Simulation summary

crystal	space group	case	experiment	method	remark	result
Bi2InTaO7 (bismuth indium tantalum oxide)	Imma	(011) facet	-	DFT-r2SCAN	perhaps lowered by a distortion	surface energy 0.78 J/m²
ScZrCoAl3	P-3m1	(11-22) surface	-	DFT-r2SCAN	-	surface energy 1.80 J/m²
In	Cmcm	-	In (I4/mmm): bulk modulus 39.6 GPa (isothermal)	r²SCAN+rVV10	-	K0 45 GPa
Rb2VP2O8	P-1	-	Rb2VP2O8 (P212121): volume 16.04 Å³/atom (diffraction)	r²SCAN+U	-	volume 15.6 Å3/atom
Ca-Cu-Al compound CaCuAl	Imma	(103) facet	-	DFT-r2SCAN	-	surface energy 0.94 J/m²
olivine-type LuNaSiO4	-	-	-	DFT-r2SCAN	-	high-frequency dielectric constant ε∞ (r2SCAN) 2.90
monazite LaPO4	-	-	optical gap 8.0 eV (host exciton creation energy near 10 K), density 5.08 g/cm³ (monazite, calculated from cell)	DFT-HSE06	-	calculated minimum direct band gap 7.60 eV; crystallographic density Dx 5.03 g/cc; formation energy with respect to competing phases -160 meV atom⁻¹
Zn3Ti2O7	Cmc21	-	-	DFT-r2SCAN	-	shear modulus μ 77 GPa; E-modulus 200 GPa
Zr19C16As4	R-3m	(0001) facet	-	RPBE	-	O adsorption energy (RPBE) 0.81 eV
TiPtCa2Si2O10	Pc	V_O[0]	-	DFT-r2SCAN	-	vacancy-induced Δμ_tot 0.00 μ_B
Gd15TiO24 (gadolinium titanium oxide)	C2	-	-	DFT-r2SCAN	-	calculated energy gap 0.75 eV
SrCuBeGaSe4	P31	-	-	DFT-r2SCAN	-	shear modulus μ 30 GPa; E-modulus 77 GPa
zircon-type ScVO4	I41/amd	-	-	DFT-r2SCAN	-	optical dielectric constant entering the Fröhlich polaron model 4.66; zero-frequency permittivity ε(0) used in polaron modelling 17.6; average energy of the polar LO modes 72 meV
SiS2O8	Pnnm	-	-	DFT-HSE06	-	enthalpy of formation -1.56 eV atom⁻¹
Cs-Rb-Th-Ga compound Cs2RbTh6Ga14	P6/mmm	-	-	r²SCAN+rVV10	-	crystallographic density Dx 7.12 g/cc; formation energy with respect to competing phases 31 meV atom⁻¹; atomisation energy per atom 4.20 eV atom⁻¹; density of states at the Fermi energy 0.27 per eV per atom
Be2Si2SbAs3	C2	-	-	DFT-r2SCAN	-	volume 20.3 Å3/atom
LaAg5	P6/mmm	-	-	DFT-r2SCAN	-	enthalpy of formation -0.16 eV atom⁻¹
Zr36O37 (zirconium oxide)	Amm2	-	-	DFT-r2SCAN	-	K0 211 GPa
HgZn3Se4 (mercury zinc selenide)	P-43m	-	-	DFT-HSE06	-	calculated energy gap 1.66 eV
AlW6N9 (aluminum tungsten nitride)	P63/mcm	-	-	DFT-r2SCAN	-	magnetic moment per atom 0.00 μB per atom
Ni15MnO16 (nickel manganese oxide)	Immm	-	-	r²SCAN+U	-	crystallographic density Dx 6.68 g/cc; formation energy with respect to competing phases 5 meV atom⁻¹
AgScTe2 (silver scandium telluride)	P-3m1	-	-	r²SCAN+rVV10	-	volume 26.1 Å3/atom
InGaTe2	R3m	(21-31) surface	-	r²SCAN+rVV10	perhaps lowered by a distortion	surface energy 0.28 J/m²
Ag5Ga6O12 (silver gallium oxide)	I-4	-	-	DFT-r2SCAN	-	crystallographic density Dx 6.04 g/cc; formation energy with respect to competing phases 121 meV atom⁻¹; atomisation energy per atom 4.19 eV atom⁻¹; density of states at the Fermi energy 0.34 per eV per atom
Ba-Mg-Bi compound BaMg2Bi2	P-3m1	-	-	DFT-r2SCAN	-	magnetic moment per atom 0.00 μB per atom
Ag12Hg6Ge5RuS24	P1	-	-	r²SCANh	-	magnetic moment per atom 0.00 μB per atom
MoBi12Sb11Te36	P1	-	-	r²SCAN+rVV10	-	enthalpy of formation -0.19 eV atom⁻¹
Lu2NiSi6 (lutetium nickel silicide)	C2/m	H_i	-	DFT-r2SCAN	in a cell of 18 atoms	binding energy of an extra hydrogen atom to the host lattice -0.42 eV; relaxation volume of one H interstitial 0.9 Å³
V2PaSi2C	P4/mmm	(102) facet	-	DFT-r2SCAN	-	work function 3.73 eV
Sc2PtIn	P4/mmm	-	-	DFT-r2SCAN	-	magnetic moment per atom 0.00 μB per atom
PbB2O4	Ama2	-	-	DFT-r2SCAN	-	volume 10.0 Å3/atom
Y4Ir2N	Fd-3m	-	-	DFT-r2SCAN	-	crystallographic density Dx 9.06 g/cc; formation energy with respect to competing phases 127 meV atom⁻¹; atomisation energy per atom 6.11 eV atom⁻¹; density of states at the Fermi energy 0.65 per eV per atom